{"compound": "cubic CdTe", "method": "bond-order (force field)", "volume [Å3/atom]": 34.1, "experiment": "volume 34.01 Å³/atom (diffraction)"}
{"compound": "VCo3Ga2", "space_group": "P4/mmm", "method": "PBEsol+SOC", "density of states N(E) averaged over approximately EF ± 0.2 eV [states/eV per atom]": 0.739}
{"compound": "BaAlSiN3", "space_group": "P21", "method": "HSEsol", "remark": "without LO-TO splitting", "top zone-centre optical mode [cm^-1]": 969}
{"compound": "TiPtNi2", "space_group": "P4/mmm", "method": "PET-OMat-S (machine-learned potential)", "remark": "without LO-TO splitting", "top zone-centre optical mode [cm^-1]": 232}
{"compound": "Ti3Ni2Zn3", "space_group": "P-62m", "method": "GGA-PBEsol", "remark": "without LO-TO splitting", "top zone-centre optical mode [cm^-1]": 261}
{"compound": "HfTe2S", "space_group": "P21/m", "method": "HSE06+D3(BJ)", "density of states N(E) averaged over approximately EF ± 0.2 eV [states/eV per atom]": 0.159}
{"compound": "BaHfAs2O8", "space_group": "C2/m", "method": "r²SCAN", "volume [Å3/atom]": 15.9}
{"compound": "PdNi2Al", "space_group": "P4/mmm", "system": "-1.5% uniaxial strain along [001]", "method": "EAM (force field)", "energy difference ΔE with respect to the unstrained lattice [meV per atom]": 0.396, "uniaxial stress (tension positive) [GPa]": -0.604}
{"compound": "KInO2", "space_group": "P63/mmc", "system": "+2% biaxial strain in the (11-20) plane, other dimensions held", "method": "DFT-LDA", "energy difference ΔE with respect to the unstrained lattice [meV per atom]": 8.206, "average of the two in-plane principal stresses (tension taken as positive) [GPa]": 4.489}
{"compound": "FePd2Cu", "space_group": "P4/mmm", "system": "[001] axis strained uniaxially by -1.5%", "method": "HSE", "remark": "doubtful: the cells may be in different spin or electronic states, so their differences needn't come from the stated change", "volume [Å3/atom]": 14.0}
{"compound": "Sc4TiVNi6", "space_group": "C2/m", "system": "at 15 GPa", "method": "PET-OMAD-S (machine-learned potential)", "remark": "without LO-TO splitting", "top zone-centre optical mode [cm^-1]": 328}
{"compound": "stannite Cu2HgGeS4", "system": "-2.25% uniaxial deformation along [110], cell otherwise fixed", "method": "GGA-PBEsol", "lowest zone-center optical phonon frequency (negative if imaginary) [cm^-1]": 40.65}
{"compound": "Ba2MgH6", "space_group": "Fm-3m", "method": "r²SCAN", "volume [Å3/atom]": 14.7}
{"compound": "half-Heusler TiPtGe", "method": "GGA-PBEsol", "a [Å]": 5.918, "density [g cm⁻³]": 10.11, "mean NN distance [Å]": 2.563, "average nearest-neighbor distance around Pt (CN = 8) [Å]": 2.563, "experiment": "a = 5.935 Å (powder, diffraction)"}
{"compound": "Mg2InN", "space_group": "P63/mmc", "method": "GGA-PBEsol", "elastic constant C33 [GPa]": 101.9, "elastic constant C44 [GPa]": 4.72, "ν (Hill average)": 0.332}
{"compound": "chalcopyrite AgInTe2", "system": "[110] axis strained uniaxially by +1.5%", "method": "PET-MAD-S 1.6 (machine-learned potential)", "volume [Å3/atom]": 34.2, "experiment": "unstrained AgInTe2 (I-42d): volume 33.02 Å³/atom (diffraction)"}
{"compound": "Mo2MnVPt4", "space_group": "Cmmm", "method": "GGA-PBEsol", "remark": "without LO-TO splitting", "top zone-centre optical mode [cm^-1]": 250}
{"compound": "ThSe2Cl2", "space_group": "C2/m", "system": "+1.5% biaxial strain in the (001) plane", "method": "r2SCAN+D3(BJ)", "calculated smallest valence-to-conduction band gap at the same k-point [eV]": 1.397}
{"compound": "Ti6MoW3Al2", "space_group": "I4mm", "method": "EAM (force field)", "remark": "doubtful: it relaxed to a cell whose proportions differ from the given one's by over 8%", "bulk elastic modulus [GPa]": 146}
{"compound": "rutile VO2", "space_group": "P42/mnm", "method": "r²SCAN", "volume [Å3/atom]": 9.7, "experiment": "volume 9.77 Å³/atom (diffraction)"}
{"compound": "TiTaSb", "space_group": "I4/mmm", "method": "rev-vdW-DF2", "calculated band-gap energy [eV]": 0.00}
{"compound": "Hf2SnPtS8", "space_group": "C2/m", "method": "GLLB-SC", "remark": "doubtful", "reciprocal of the direction-averaged inverse hole effective mass [m_e]": 0.764}
{"compound": "K2CaI3Br", "space_group": "Cm", "method": "HSE", "calculated band-gap energy [eV]": 4.53}
{"compound": "SnGe3C2", "space_group": "P3m1", "system": "+0.8% isotropic strain within the (0001) plane", "method": "r²SCAN", "volume [Å3/atom]": 17.2}
{"compound": "InSbSeTe2", "space_group": "C2/m", "method": "PET-MAD-S 1.6+D3(BJ) (machine-learned potential)", "remark": "without LO-TO splitting", "top zone-centre optical mode [cm^-1]": 188}
{"compound": "LiHg2TlSe2S2", "space_group": "C2", "method": "HSE", "remark": "doubtful: it includes the strain energy of another functional's geometry", "mixing energy relative to LiHg2TlS4 and LiHg2TlSe4 in the I-42m structure [meV per atom]": 2.597}
{"compound": "CsKOsO4", "space_group": "I-4", "system": "in the CsRbOsO4 lattice", "method": "r²SCAN", "static relative permittivity": 5.0}
{"compound": "SrAg2GaGe", "space_group": "Imm2", "method": "GGA-PBEsol", "bulk elastic modulus [GPa]": 67}
{"compound": "K2O", "space_group": "Pnma", "method": "GGA-PBEsol", "electron band mass [m_e]": 0.38}
{"compound": "FeCu2Al4", "space_group": "I4/mmm", "method": "optB86b-vdW", "density of states N(E) averaged over approximately EF ± 0.2 eV [states/eV per atom]": 0.475}
{"compound": "InAl4PAs4", "space_group": "R3m", "system": "[0001] axis strained uniaxially by +0.75%", "method": "OFR2", "energy difference ΔE with respect to the unstrained lattice [meV per atom]": 0.451, "uniaxial stress (tension positive) [GPa]": 0.958}
{"compound": "ZrMoSe3Te", "space_group": "P3m1", "system": "-0.5% biaxial strain in the (0001) plane", "method": "DFT-LDA", "density of states N(E) averaged over approximately EF ± 0.2 eV [states/eV per atom]": 0.426, "energy difference ΔE with respect to the unstrained lattice [meV per atom]": 0.587, "average of the two in-plane principal stresses (tension taken as positive) [GPa]": -0.608}